Crystal & Symmetry & Case & measured & Theory & Remark & Volume per atom [Å³ per atom] \\
\hline
HfNb3N4 & Imm2 & - & - & DFT (PBEsol) & - & 10.6 \\
Ti2W5 & Fmmm & +1% uniaxial strain along [100] & - & BLYP & - & 16.8 \\
Pt1 Te2 & P$\bar{3}$m1 & - & volume 24.43 Å³/atom (diffraction) & PBE+D3(BJ) & - & 24.0 \\
zinc-blende AlSb & - & (001)-plane biaxial strain: -1.5% & unstrained AlSb (F-43m): volume 28.86 Å³/atom (diffraction) & r2SCAN+rVV10 & - & 28.9 \\
B7 In1 P8 & P$\bar{6}$m2 & - & - & PBE+D3(BJ) & - & 16.7 \\
Ge1 Mg1 N2 & P2$_{1}$/c & (010)-plane biaxial strain: +2% & - & revTPSS & - & 12.6 \\
MoCrB4 & P6/mmm & +2.25% uniaxial strain along [1-100] & - & DFT (PBE) & - & 8.4 \\
Ge1 Ru1 & Pm$\bar{3}$m & - & - & DFT (LDA) & - & 13.3 \\
Co1 Cu1 Ti2 & P2$_{1}$/m & - & - & DFT (r2SCAN) & - & 13.8 \\
Al1 Cu1 & P4/nmm & - & Al1 Cu1 (C2/m): volume 14.03 Å³/atom (diffraction) & SevenNet-0 (machine-learned potential) & - & 13.5 \\
Fe1 Ir2 Ni1 & P4/mmm & - & - & DFT (PBE) & not the ground state & 12.9 \\
ordered RbCl$_{0.5}$Br$_{0.5}$ & P4/mmm & (001)-plane biaxial strain: +3% & - & PET-OMAD-S (machine-learned potential) & - & 33.2 \\
PbSiCTe & R3m & at 2 GPa & - & rVV10 & - & 25.7 \\
ordered WSi$_{0.5}$Ge$_{0.5}$ & Pmmm & - & - & PET-OMat-S (machine-learned potential) & - & 15.3 \\
Cu1 Hf5 Sn3 & P6$_{3}$/mcm & at p = 2 GPa & - & SevenNet-l3i5 (machine-learned potential) & - & 20.3 \\
Au1 Bi1 Se2 & P3m1 & at p = 8 GPa & - & DFT (PBE) & - & 23.4 \\
ordered LiTa$_{0.5}$Nb$_{0.5}$O$_{3}$ & R$\bar{3}$ & (0001)-plane biaxial strain: +2.4% & - & MACE-MPA-0 (machine-learned potential) & - & 11.4 \\
Cl8 S2 Sb2 Zn3 & C2/m & - & - & PET-MAD-S 1.6 (machine-learned potential) & - & 24.2 \\
ordered In$_{0.75}$Ga$_{0.25}$P & I$\bar{4}$3m & - & - & DFT (LDA) & - & 19.1 \\
rock-salt AgCl & - & (001)-plane biaxial strain: -1% & unstrained AgCl (Fm-3m): volume 21.33 Å³/atom (diffraction) & r2SCAN+D3(BJ) & - & 20.6 \\
tetragonal PbTiO$_{3}$ & P4mm & - & volume 12.62 Å³/atom (298 K, diffraction) & TPSS & - & 12.5 \\
HfTe2 & P63/mmc & - & - & DFT (LDA) & - & 28.5 \\
WC-type VN & P$\bar{6}$m2 & - & VN (Fm-3m): volume 8.79 Å³/atom (diffraction) & DFT (PBE) & - & 8.7 \\
Ga1 N6 Sc4 Y1 & Cm & (100)-plane biaxial strain: +1% & - & PET-OMat-S (machine-learned potential) & - & 12.1 \\